DFT results

crystal & symmetry & system & functional & remark & result & experiment \\
\hline
scandium strontium tantalum oxide (ScSr$_2$TaO$_6$) & Pmm2 & - & PBE & - & cell volume per atom 13.7 Å3/atom & - \\
barium niobium titanium oxide (Ba$_3$NbTi$_2$O$_9$) & P4/mmm & - & SevenNet-0 (machine-learned potential) & - & minimum optical phonon frequency ω$_{min}$ at the Γ point (imaginary modes negative) -208.6 1/cm & - \\
Fe-Co-Pd compound FeCo$_2$Pd & C2/m & - & EAM (force field) & - & K$_0$ 182 GPa & - \\
gallium aluminum arsenide (GaAl$_2$As$_3$) & P3m1 & - & SevenNet-0 (machine-learned potential) & - & cell volume per atom 23.6 Å3/atom & - \\
EuPbTe2 & R-3m & +0.8% uniaxial strain along [0001] & PBE & - & mean lateral strain ε$_{lat}$ -0.276 % & - \\
CeB3C3 & R3m & +1.5% biaxial strain in the (0001) plane & PBEsol & - & E$_{strain}$ 2.178 meV/atom; average of the two in-plane principal stresses (tension taken as positive) 2.209 GPa & - \\
Pb3S2Se & P-3m1 & - & PBEsol & doubtful & hole conductivity effective mass (directional harmonic mean) 0.118 m_0 & - \\
rhombohedral Sb & R-3m & (0001) in-plane biaxial strain of -2% & PBE & - & strain along the (0001) plane normal 2.725 % & - \\
Co-Ti compound CoTi$_2$ & Fm-3m & - & PBE & - & formation energy per atom -0.05 eV/atom & - \\
scandium bismuth oxide (Sc$_3$BiO$_6$) & R3 & under uniaxial strain of +1.5% in the [0001] direction, other dimensions fixed & PBEsol & - & mean nearest-neighbor separation 2.098 Å; shortest Sc–neighbor distance in the first coordination shell 2.043 Å; maximum first-shell bond length around scandium 2.212 Å & - \\
TaW2MoN4 & P-3m1 & -2.4% biaxial strain in the (0001) plane, other dimensions held & r2SCAN & - & average DOS within approximately ±0.2 eV of the Fermi level 0.385 states/eV per atom; average of the two in-plane principal stresses (tension taken as positive) -23.32 GPa & - \\
lead tin telluride (PbSn$_4$Te$_5$) & I4/mmm & under uniaxial strain of +3% in the [100] direction, other dimensions fixed & rSCAN & - & theoretical direct gap E$_g$,dir 0.315 eV & - \\
Ir3Ge7-type Mo$_3$Sb$_7$ & - & - & r2SCAN & - & cell volume per atom 22.3 Å3/atom & - \\
GeHfO$_{14}$Sc$_4$Si$_2$ & Cm & - & PBEsol & doubtful & hole conductivity effective mass (directional harmonic mean) 3.815 m_0 & - \\
AsIn$_2$Sb & P-4m2 & lattice fixed to that of In$_2$PSb & PBE & without LO-TO splitting & top zone-centre optical mode 203 1/cm & - \\
cobalt gold telluride (CoAuTe$_4$) & P2$_1$/c & - & PBE & - & average DOS within approximately ±0.4 eV of the Fermi level 0.507 states/eV per atom & - \\
hafnium zirconium cobalt phosphide (HfZrCoP) & Pm & - & TPSS & doubtful: it includes the strain energy of another functional's geometry & formation energy per atom -0.96 eV/atom & - \\
magnesium zinc oxide (MgZnO$_2$) & Cm & at 12 gigapascals & LDA & - & hole conductivity effective mass (directional harmonic mean) 0.875 m_0 & - \\
mercury tin selenide (HgSnSe$_2$) & R-3m & - & MACE-MPA-0 (machine-learned potential) & - & cell volume per atom 25.9 Å3/atom & - \\
Bi-V & - & at 0.5 gigapascals & MACE-MPA-0 (machine-learned potential) & - & cell volume per atom 31.1 Å3/atom & Bi (R-3m) at ambient pressure: volume = 35.07 Å³/atom (78 K, diffraction) \\
lithium cadmium chloride (Li$_6$CdCl$_8$) & Fm-3m & - & RPBE & - & formation energy per atom -1.69 eV/atom & - \\
calcium hafnium aluminum carbide (Ca$_3$Hf$_3$Al$_2$C$_2$) & P-4m2 & -0.5% [110] uniaxial strain & PBE & - & cell volume per atom 20.5 Å3/atom & - \\
sodium gold bromide (Na$_3$AuBr$_4$) & I4/mmm & - & PBE & - & theoretical direct gap E$_g$,dir 1.964 eV & - \\
CdMg2ZnS3Se & Cm & +2.4% biaxial strain in the (001) plane, other dimensions held & GLLB-SC & - & electron effective mass m* 0.23 m_0 & - \\